DFT results

## Bi2SbS2 (C2/m)
GGA-PBEsol results
density of states N(E) averaged over approximately E_F ± 0.2 eV: 0.091 states/eV per atom

## cubic Mg2Y6N (Fm-3m)
r²SCAN results
Poisson's ratio from the Hill-averaged bulk and shear moduli: 0.213
isotropic aggregate V_P: 5.017 km s⁻¹
polycrystalline transverse sound velocity: 3.030 km s⁻¹
Debye temperature (elastic): 332.9 K

## rhombohedral Al7PAs2Sb4 (R3m), at 2 GPa
mTASK results
computed bandgap energy: 1.64 eV

## cubic Mn2RuIn (F-43m)
GGA-PBEsol results
ΔE_f: 0.15 eV atom⁻¹

## NiAs-type MgTe (P6_3/mmc), +0.5% uniaxial strain along [1-100]
GLLB-SC results
harmonic average of the effective mass of holes over crystal directions: 0.364 m0

## monoclinic Pb2HgSnTe4 (P2/m)
GGA-PBEsol results
Debye temperature (elastic): 147.2 K

## hexagonal W2ReS6 (P-6m2)
optB88-vdW results
remark: doubtful: it includes the strain energy of another functional's geometry
ΔE_f: -0.83 eV atom⁻¹

## orthorhombic Hf3Ni4Si4 (Immm)
r²SCAN results
ΔE_f: -0.88 eV atom⁻¹

## monoclinic Cr3WTi2C6 (C2/m)
SevenNet-0 (machine-learned potential) results
minimum optical phonon frequency ω_min at the Γ point (imaginary modes negative): -69.92 cm^-1

## hexagonal YBr3 (P6_3/m)
PBEsol+SOC results
harmonic average of the effective mass of holes over crystal directions: 1.019 m0

## hexagonal Mn4NiC2As (P-6m2)
PET-OMat-S (machine-learned potential) results
compression modulus: 155 GPa

## rhombohedral MgHg2ZnTe4 (R3m)
MACE-MPA-0 (machine-learned potential) results
compression modulus: 36 GPa

## NaBa2PtO6 (P4/mmm)
GGA-PBEsol results
atomic volume: 14.0 A^3/atom

## cubic PuSi (F-43m)
HISS results
remark: not the ground state
atomic volume: 33.0 A^3/atom
experiment: PuSi (Pnma): volume 21.85 Å³/atom (diffraction)

## trigonal ZrHfSnTe6 (P3m1)
BEEF-vdW results
ΔE_f: -0.58 eV atom⁻¹

## cubic La3RuSn (Pm-3m), at 4 GPa
optPBE-vdW results
density of states N(E) averaged over approximately E_F ± 0.2 eV: 0.571 states/eV per atom

## ZrCu3S4 (P-43m)
r²SCAN results
compression modulus: 33 GPa

## rhombohedral MgBe2Zn2S5 (R3m), R3m order with 40% unlike pairs
GGA-PBEsol results
ΔE relative to the R3m ordered structure (20% unlike pairs): -2.638 meV per atom

## tetragonal SrNiRuGe2 (I-4m2), -1.6% biaxial strain in the (100) plane
GGA-PBEsol results
computed bandgap energy: 0.00 eV

## rhombohedral YCuAl4Ge2 (R-3m)
MACE-MPA-0 (machine-learned potential) results
minimum optical phonon frequency ω_min at the Γ point (imaginary modes negative): 69.52 cm^-1

## Zn3GaFeO6 (R3m), on the lattice of Zn3InFeO6
LDA results
total magnetic moment per atom: 0.24 μB per atom

## tetragonal GdNiPb2 (P4/nmm)
r²SCAN results
total magnetic moment per atom: 1.80 μB per atom

## rhombohedral Zr2IrRu3 (R-3m), -0.75% biaxial strain in the (0001) plane
optB88-vdW results
remark: doubtful: the average over energy may be far from the value at the Fermi level itself, and can even change the other way
density of states N(E) averaged over approximately E_F ± 0.2 eV: 1.106 states/eV per atom

## monoclinic C2H8N6NiS2 (P2_1/c), at 2 GPa
rVV10 results
atomic volume: 9.2 A^3/atom
experiment: C2H8N6NiS2 (P21/c) at ambient pressure: volume 10.35 Å³/atom (293 K, diffraction)

## monoclinic C4H12CuN2O4 (P2_1/c), at 2 GPa
optB86b-vdW+U results
highest spin moment of any atom: 0.678 μ_B

## tetragonal WRhNi2 (P4/mmm)
r²SCAN results
atomic volume: 12.5 A^3/atom

## tetragonal Mn2NiIn3 (P4/mmm), +2% biaxial strain in the (110) plane
r²SCAN results
computed bandgap energy: 0.00 eV

## Si3Ge5 (R3m), +1.5% biaxial strain in the (0001) plane
Tersoff (force field) results
atomic volume: 22.1 A^3/atom

## tetragonal GdCdAsO (P4/nmm), -0.8% biaxial strain in the (001) plane
GGA-PBEsol results
highest spin moment of any atom: 6.763 μ_B
strain energy per atom: 1.353 meV per atom
average in-plane stress (tensile positive): -1.368 GPa

## rhombohedral RbErS2 (R-3m)
GGA-PBEsol results
total magnetic moment per atom: 0.75 μB per atom

## keatite (SiO2)
GGA-PBEsol results
remark: doubtful
harmonic average of the effective mass of holes over crystal directions: 3.190 m0

## BaNi2Ga (P63/mmc)
HSE06 results
remark: without LO-TO splitting
highest optical phonon frequency at Γ: 237 cm^-1